Calculated properties

formula, space group, system, experimental value, method, remark, result
zinc-blende CdS(110) surface, -, t_film = 14.6 Å, CdS (P63mc): electron affinity = 432 kJ/mol (300 K), PBE0@PBE, -, electron affinity 4.06 eV
Cd2ZnS2Se(11-20) surface, #156, t_film = 8.3 Å, -, DFT (PBEsol), doubtful: it includes the strain energy of another functional's geometry, surface energy 0.32 J/m²
Si3CGe2(11-20) surface, #156, t_film = 7.3 Å, -, DFT-LDA, doubtful: it includes the strain energy of another functional's geometry, surface energy 0.81 J/m²
Sc4InN5, I4/mmm, "(110) surface, 9.1 Å film", -, DFT (PBE), -, mean distance to the nearest neighbour 2.207 Å; distance between the film's outermost nuclei 7.022 Å; shortest distance between two atoms 2.172 Å
yttrium oxide (Y2O3), #167, "point defect Vac(Y)^0, 30-atom host supercell", -, DFT-LDA, -, net spin moment of the cell 3 μB; largest spin moment on one atom 0.527 μB
gallium aluminum sulfide (GaAlS3), #12, -, -, HSE06@PBE, -, calculated widest gap near the Fermi level 2.317 eV; calculated gap between filled and empty levels 2.317 eV
NaLiH4O2Cl2, #63, -, -, DFT (r2SCAN), -, highest zone-centre vibration of the computed cell 3545 cm⁻¹
B2 FeRh, -, -, volume = 13.41 Å³/atom (diffraction), DFT (PBEsol), -, volume 13.0 Å³ per atom
lanthanum manganese silicide (LaMn2Si2), #139, "(101) slab, t_film = 7.4 Å", -, DFT-LDA, -, work function 4.61 eV
NaAgO2, C2/m, "(100) surface, 8.4 Å film", -, DFT (PBEsol), -, surface energy 0.25 J/m²
tantalum molybdenum nitride (TaMoN2), #194, -, -, DFT (PBE), -, density of states within about 0.4 eV of the Fermi level 0.292 states/eV per atom
ZrWCO, #160, "point defect Ti(Zr), site fraction 1/7", -, DFT (PBEsol), -, density of states within about 0.4 eV of the Fermi level 0.326 states/eV per atom
ZrGe2Si3N8, #12, -, -, MACE-MPA-0 (machine-learned potential), -, volume 10.0 Å³ per atom
platinum gold mercury phosphide (Pt19AuHg4P4), #139, -, -, DFT (r2SCAN), -, lattice constant a 7.893 Å; lattice constant c 14.37 Å
HfTi4N5, Immm, "(001) surface, 22.9 Å film", -, DFT (PBE), -, surface energy 2.59 J/m²
manganese platinum antimonide (MnPtSb), #216, -, "ordered moment = 4.02 μB (for Mn, XMCD sum rules)", BLYP, -, density of states within about 0.2 eV of the Fermi level 0.283 states/eV per atom; mean Fermi velocity 7.186 10⁵ m/s; spin polarisation near the Fermi level 82.34 %; largest spin moment on one atom 3.811 μB